At the hybrid DFT (HSE06) level, the neutral Va_Nb defect (site 4 of 5) in tetragonal Nb14 Pt1 V1 (P4/mmm) (relative to the pure elements, supercell of 32 atoms) (remark: doubtful: it includes the strain energy of another functional's geometry) shows a defect formation energy of 3.41 eV.
At the DFT (r2SCAN) level, hexagonal Fe1 Pt3 (P6₃/mmc) (remark: doubtful) shows a spin polarisation near the Fermi level of -19.64 %.
According to DFT-PBEsol, a neutral Ge-on-Se antisite (site 3 of 5) in Ge7SSe5Te (Cm) (42-atom cell) has a calculated widest gap near the Fermi level of 0.216 eV and a calculated gap between filled and empty levels of 0.000 eV.
According to HISS, monoclinic Bi2 Li1 O6 Ru1 (P2₁/c) (remark: not the ground state) has a calculated widest gap near the Fermi level of 2.063 eV, a calculated gap between filled and empty levels of 2.063 eV and a largest spin moment on one atom of 1.869 μB.
According to WC, the neutral v_Al defect in tetragonal Al1 Au2 Y3 (P4/mmm) (simulation box of 24 atoms) has a density of states within about 0.4 eV of the Fermi level of 0.745 states/eV per atom.
At the DFT-PBEsol level, the (010) facet of orthorhombic Cu1 Ge1 Ti1 (Pnma) (3.8 Å thick layer) shows a density of states within about 0.2 eV of the Fermi level of 0.999 states/eV per atom.
According to DFT (r2SCAN), the neutral Ag_Al defect in rhombohedral Ag6 Al1 (R-3) (simulation box of 28 atoms) has a mean outward shift of the defect site's first shell of neighbours of 0.025 Å and a largest shift of a host atom of 0.030 Å.
At the PET-OMat-S (machine-learned potential) level, rhombohedral Br2 Ca1 Hg1 (R-3m) (remark: doubtful: it relaxed to a cell whose proportions differ from the given one's by over 8%) shows a shear modulus (Hill average) of 2.77 GPa, a Young's modulus (Hill average) of 6.98 GPa, an elastic constant C11 of 20.39 GPa, an elastic constant C12 of 4.68 GPa, an elastic constant C13 of 1.16 GPa and an elastic constant C33 of 3.55 GPa.
According to HISS, the (100) facet of monoclinic ordered Cd₀.₄Zn₀.₆S (C2) (4.4 Å thick layer) has an electron affinity of 4.23 eV.
At the DFT (r2SCAN) level, Cu substituting for Co in TaCoAl5 (P4/mmm) (1 in 4) shows a substitution energy of 1.18 eV.
At the r²SCAN+D3(BJ) level, the neutral v_K defect (8-fold site) in orthorhombic K2 P3 (Fddd) (simulation box of 40 atoms) shows a calculated widest gap near the Fermi level of 1.206 eV and a calculated gap between filled and empty levels of 0.000 eV.
According to optPBE-vdW, monoclinic Al2 Cl8 Ti1 (C2/c) has a calculated widest gap near the Fermi level of 3.198 eV and a calculated gap between filled and empty levels of 0.430 eV.
At the hybrid DFT (HSE06) level, the (001) surface of Ti2TaNb3 (P-1) (13.8 Å film) shows a work function of 4.74 eV.
According to DFT (r2SCAN), the (100) facet of tetragonal As2 Ba1 Fe1 Mn1 (I-4m2) (5.9 Å thick layer) (remark: doubtful) has a density of states within about 0.2 eV of the Fermi level of 0.398 states/eV per atom and a spin polarisation near the Fermi level of 72.20 %.
According to PBEsol+DMFT, tetragonal Ag1 Ni1 Ti4 (P4/mmm) has a calculated band gap of 0.00 eV.
According to revM06, rhombohedral Ag1 Cl6 Ta1 (R-3) has a calculated widest gap near the Fermi level of 4.966 eV and a calculated gap between filled and empty levels of 4.966 eV.
At the DFT (r2SCAN) level, the (100) facet of orthorhombic In2 Mo1 O8 Te1 (Cmmm) (10.1 Å thick layer) shows a mean distance to the nearest neighbour of 1.928 Å, a distance between the film's outermost nuclei of 9.555 Å and a shortest distance between two atoms of 1.776 Å.
According to DFT (r2SCAN), the Cr_Pd defect in cubic palladium diselenide (Pa-3) (1/8 substitution) has a lattice constant a of 6.229 Å, a mean distance from the doped site to its 6 nearest neighbours of 2.570 Å and a change in volume per atom of -0.363 %.
At the HSE03 level, the (10-10) surface of MgRh3In2 (P-3m1) (11.6 Å film) (remark: doubtful: it includes the strain energy of another functional's geometry) shows a surface energy of 1.89 J/m².
According to DFT (LDA), Re substituting for Hf in tetragonal SrHfO3 (I4/mcm) (1 in 8) has a net spin moment of the cell of 3 μB and a largest spin moment on one atom of 1.954 μB.
According to HISS, SrCuSF (P4/nmm) has a calculated smallest direct gap of 3.402 eV. When it is measured, the band gap is 3.1 eV.
According to DFT-PBEsol, orthorhombic Ge4 La2 Pd1 Rh1 (Amm2) has a bulk modulus of 106 GPa.
According to DFT (LDA), the (11-20) facet of trigonal As1 N2 U2 (P-3m1) (5.7 Å thick layer) has a work function of 3.23 eV.
At the TASK level, the (110) facet of cubic K1 Na1 Rb1 Sb1 (F-43m) (5.8 Å thick layer) shows an electron affinity of 0.41 eV.
At the DFT-PBEsol level, cubic Al4 Co3 Mn8 Ni1 (P-43m) (remark: doubtful) shows a net moment of 0.50 μB per atom.
According to hybrid DFT (HSE06), the Na_Zn defect in tetragonal Cu2 Ge1 Te4 Zn1 (I-4) (1/4 substitution) has a calculated widest gap near the Fermi level of 0.641 eV and a calculated gap between filled and empty levels of 0.000 eV.
According to DFT (r2SCAN), the Zn_Co defect in cubic Co4 Nb1 Sc1 (F-43m) (1/16 substitution) has a substitution energy of -0.08 eV.
At the r²SCAN+rVV10 level, the Ca_Ti defect in trigonal titanium disilicide (P3₂12) (1/9 substitution) shows a density of states within about 0.4 eV of the Fermi level of 0.451 states/eV per atom.
At the r²SCAN+rVV10 level, tetragonal iron digermanide (I4/mcm) shows a density of states within about 0.4 eV of the Fermi level of 0.400 states/eV per atom, a spin polarisation near the Fermi level of -5.78 % and a largest spin moment on one atom of 2.006 μB. In experiments on it, the ordered moment is 1 μB (for Fe, 4.2 K, approximate).
According to DFT-PBEsol, a neutral Ag vacancy (site 3 of 4) in Ag5Al3 (P-4m2) (32-atom cell, Ag-rich) has a defect formation energy of 0.81 eV.
According to DFT-PBEsol, the Ag_Cu defect in monoclinic As1 Cu1 K1 Na1 (P2₁/m) (1/8 substitution) has a calculated widest gap near the Fermi level of 0.772 eV and a calculated gap between filled and empty levels of 0.772 eV.
At the DFT-PBEsol level, triclinic Au3 Cu7 Ga4 (P-1) shows a density of states within about 0.4 eV of the Fermi level of 0.298 states/eV per atom.